## ordered In0.75Al0.25As (P3m1), +1.5% biaxial (0001) strain at constant perpendicular cell length
r²SCAN+D3(BJ)-ATM results
energy relative to the unstrained structure: 5.568 meV atom⁻¹
average in-plane stress (σxx + σyy)/2 (tensile > 0): 2.153 GPa

## RuLu2LiO6 (P21/c), uniaxially strained by -0.8% along [010]
PET-OMat-S (machine-learned potential) results
V/N: 11.0 Å³/atom

## AuZr2Mg (P4mm), fixed MgZr2Rh cell
r2SCAN meta-GGA results
resistivity–mean free path product in the basal plane: 18.64 10⁻¹⁶ Ω m²
ρλ along the c-axis: 22.16 10⁻¹⁶ Ω m²

## GaCo3Sc2 (R-3m), under 10 GPa
HSE03 results
DOS within ~0.2 eV of EF: 0.529 states/eV per atom

## HgSnSe2 (P63mc)
rev-vdW-DF2 results
formation energy: -0.16 eV atom⁻¹

## FeGeN2 (P63/mmc)
DFT-LDA results
net magnetization: 0.40 μB per atom

## Pd2CuV (I-4m2)
HSE06 hybrid DFT results
net magnetization: 0.54 μB per atom

## SnCuS3 (R-3)
rVV10 results
formation energy: -0.31 eV atom⁻¹

## LiH4WNS4 (I-4)
HSE06+D3(BJ) results
calculated minimum direct band gap: 2.806 eV
reciprocal of the direction-averaged inverse hole effective mass: 1.269 m₀

## Cu2Ta (Immm)
r2SCAN meta-GGA results
ρ_calc: 12.45 g/cm³
mean nearest-neighbour distance: 2.591 Å
cell length a: 2.661 Å
unit-cell parameter b: 3.939 Å
lattice constant c: 7.842 Å
average of the 12 shortest interatomic distances from the Cu site: 2.686 Å

## RhW (Pmma)
r2SCAN meta-GGA results
V/N: 14.6 Å³/atom

## NiTi2 (I4/mmm)
HSE06 hybrid DFT results
V/N: 14.4 Å³/atom
experiment: NiTi2 (Fd-3m): volume 15.11 Å³/atom (diffraction)

## MgKRbH4 (I4mm), under 20 GPa
GGA-PBEsol results
static εr: 6.2

## ZnCuV4 (P4/mmm)
HSE06 hybrid DFT results
formation energy: 0.00 eV atom⁻¹

## IrSb2 (Fm-3m)
r²SCAN+rVV10 results
V/N: 22.2 Å³/atom

## Re3Ir (Pm-3m)
MS2 results
DOS within ~0.2 eV of EF: 0.726 states/eV per atom
average vF: 5.635 10⁵ m/s

## tetragonal WBaO4
PET-OMAD-S (machine-learned potential) results
elastic tensor component C44: 26.13 GPa
ν (Hill average): 0.321
vL (polycrystal): 3.795 km/s
speed of sound (shear waves, polycrystal): 1.950 km/s
θD from the mean sound velocity: 255.2 K

## HgAgFrS2 (I-4m2)
GGA-PBEsol results
calculated minimum direct band gap: 0.250 eV

## Cs3SeO4H (P-43m)
HSE06 hybrid DFT results
V/N: 25.8 Å³/atom

## VGe (P213)
r2SCAN meta-GGA results
remark: without LO-TO splitting
highest optical phonon frequency at Γ: 336 cm^-1

## GaRh2Ta (I4/mmm), fixed HfRh2Ga cell
WC results
DOS within ~0.2 eV of EF: 0.726 states/eV per atom
average vF: 2.739 10⁵ m/s

## InAuBa (P-6m2), fixed BaPdIn cell
GGA-PBEsol results
remark: without LO-TO splitting
highest optical phonon frequency at Γ: 165 cm^-1

## ordered Bi2AsSe1.5S0.5 (Cm)
SOGGA11 results
formation energy: -0.12 eV atom⁻¹

## Sn4PtIr (P4/mmm)
PET-OMat-S (machine-learned potential) results
bulk elastic modulus: 95 GPa

## In2S2Se (Imm2)
PET-OMAD-S (machine-learned potential) results
bulk elastic modulus: 23 GPa

## hcp Ar
SG4 results
calculated minimum direct band gap: 8.897 eV
experiment: Ar (Fm-3m): band gap 14.15 eV

## Sc2Zr2Cu (I4/mmm), on the lattice of Sc2Zr2Ag
r2SCAN meta-GGA results
remark: doubtful
ρab (phonon-limited, 300 K): 123.4 uOhm cm
ρc (phonon-limited, 300 K): 208.0 uOhm cm
EPC constant λ: 1.720
electron MFP at 300 K: 1.252 nm

## Al4SbBi3 (P-43m)
rSCAN results
V/N: 31.6 Å³/atom

## CdZnMg4Se6 (P1)
MACE-MPA-0+D3(BJ) (machine-learned potential) results
formation energy: -1.04 eV atom⁻¹

## Ga7P3As2Sb2 (R3m), +3.6% shear strain between [11-20] and [0001]
GGA-PBEsol results
remark: without LO-TO splitting
highest optical phonon frequency at Γ: 360 cm^-1

## AuNi (Pm-3m)
r²SCAN+rVV10 results
DOS within ~0.2 eV of EF: 1.205 states/eV per atom
average vF: 2.869 10⁵ m/s

## Al3NPAs (Imm2)
GGA-PBEsol results
V/N: 17.0 Å³/atom